First-principles data

In experiments on BAs (F-43m), the highest zone-centre phonon is 697.7 cm⁻¹ (zinc blende, single crystal, Raman spectroscopy). According to DFT (PBEsol), cubic boron arsenide in No. 216 (remark: without LO-TO splitting) has a highest zone-center phonon frequency of 691 cm-1. According to DFT (PBE), rock-salt hafnium nitride (remark: without LO-TO splitting) has a highest zone-center phonon frequency of 490 cm-1. At the GFN1-xTB (tight binding) level, WZrS4 in P-3m1 (remark: doubtful: it relaxed to a cell whose proportions differ from the given one's by over 8%; without LO-TO splitting) shows a highest zone-center phonon frequency of 396 cm-1. According to SevenNet-l3i5 (machine-learned potential), Na₆Se₂O₈FCl in No. 225 (remark: without LO-TO splitting) has a highest zone-center phonon frequency of 829 cm-1. In experiments on WSi2 (I4/mmm), the highest zone-centre phonon is 450 cm⁻¹ (film, Raman scattering). According to DFT (PBE), hexagonal WSi2 in P6222 (+0.8% biaxial strain in the (0001) plane) (remark: without LO-TO splitting) has a highest zone-center phonon frequency of 409 cm-1. At the DFT (PBEsol) level, SrCa2F6 in P-3m1 (-1.2% biaxial strain in the (0001) plane) (remark: without LO-TO splitting) shows a highest zone-center phonon frequency of 392 cm-1. According to PET-OMAD-S (machine-learned potential), tungsten trisulfide (WS₃) in No. 221 (biaxially strained by +1.2% in the (111) plane) (remark: without LO-TO splitting) has a highest zone-center phonon frequency of 389 cm-1. At the PET-OMat-S (machine-learned potential) level, Ni₂Ag₃ in No. 164 (remark: without LO-TO splitting) shows a highest zone-center phonon frequency of 227 cm-1. According to GFN1-xTB (tight binding), CuPt-ordered InP₀.₅As₀.₅ (-0.5% uniaxial strain parallel to [0001]) (remark: without LO-TO splitting) has a highest zone-center phonon frequency of 327 cm-1. According to PET-OMat-S (machine-learned potential), Co₂AgAl₂ in No. 166 (remark: without LO-TO splitting) has a highest zone-center phonon frequency of 297 cm-1. According to DFT (PBE), ordered Cd₀.₅Hg₀.₅S in No. 160 (under uniaxial strain of +1% in the [112̄0] direction, other dimensions fixed) (remark: without LO-TO splitting) has a highest zone-center phonon frequency of 270 cm-1. According to PET-OMat-S (machine-learned potential), FeAl in Pm-3m (+1.6% biaxial strain in the (001) plane) (remark: without LO-TO splitting) has a highest zone-center phonon frequency of 337 cm-1. At the rVV10 level, GeSc₄Te₇ in No. 164 (remark: without LO-TO splitting) shows a highest zone-center phonon frequency of 236 cm-1. According to SevenNet-0 (machine-learned potential), ordered InP₀.₇₅Sb₀.₂₅ in No. 38 (remark: without LO-TO splitting) has a highest zone-center phonon frequency of 284 cm-1. Experiment gives unstrained C (graphite, P63/mmc) a highest zone-centre phonon of 1588 cm⁻¹ (E2u intralayer mode, IR active, infrared reflectance). At the DFT (LDA) level, graphite (C) in P63/mmc (+1% biaxial strain in the (0001) plane) (remark: without LO-TO splitting) shows a highest zone-center phonon frequency of 1551 cm-1. At the MACE-MPA-0 (machine-learned potential) level, AlBAs₂ in No. 160 (remark: without LO-TO splitting) shows a highest zone-center phonon frequency of 412 cm-1. At the DFT (PBEsol) level, B₂Al₃P₂As₃ in No. 44 (remark: without LO-TO splitting) shows a highest zone-center phonon frequency of 629 cm-1. When unstrained LiCoO2 (rhombohedral layered, R-3m) is measured, the highest zone-centre phonon is 595 cm⁻¹ (Raman spectroscopy). According to PET-OMAD-S (machine-learned potential), HT-lithium cobalt oxide (+1% uniaxial strain parallel to [0001]) (remark: without LO-TO splitting) has a highest zone-center phonon frequency of 592 cm-1. Experimentally, InNbO4 (P2/c) has a highest zone-centre phonon of 817 cm⁻¹ (powder, Raman spectroscopy). According to DFT (PBEsol), indium niobate (InNbO₄) in No. 65 (remark: without LO-TO splitting) has a highest zone-center phonon frequency of 774 cm-1. At the PBE+D3(BJ) level, α-tin monoxide in No. 129 (remark: without LO-TO splitting) shows a highest zone-center phonon frequency of 451 cm-1. At the DFT (PBEsol) level, AlCu in No. 166 (remark: without LO-TO splitting) shows a highest zone-center phonon frequency of 308 cm-1. As measured, unstrained NaFeAs (P4/nmm) has a highest zone-centre phonon of 281 cm⁻¹ (single crystal, polarised Raman scattering). According to PET-OMat-S (machine-learned potential), sodium iron arsenide (NaFeAs) in No. 129 (under uniaxial strain of +2% in the [001] direction, other dimensions fixed) (remark: without LO-TO splitting) has a highest zone-center phonon frequency of 271 cm-1. At the DFT (LDA) level, indium monotelluride (InTe) in No. 194 (cell parameters taken from InSe) (remark: without LO-TO splitting) shows a highest zone-center phonon frequency of 257 cm-1. Measurements on VO2 (low-temperature phase, P21/c) find a highest zone-centre phonon of 710 cm⁻¹ (infrared-active, E perpendicular to a_m, infrared spectroscopy). According to MACE-MPA-0 (machine-learned potential), vanadium dioxide (VO₂) in No. 141 (remark: without LO-TO splitting) has a highest zone-center phonon frequency of 416 cm-1.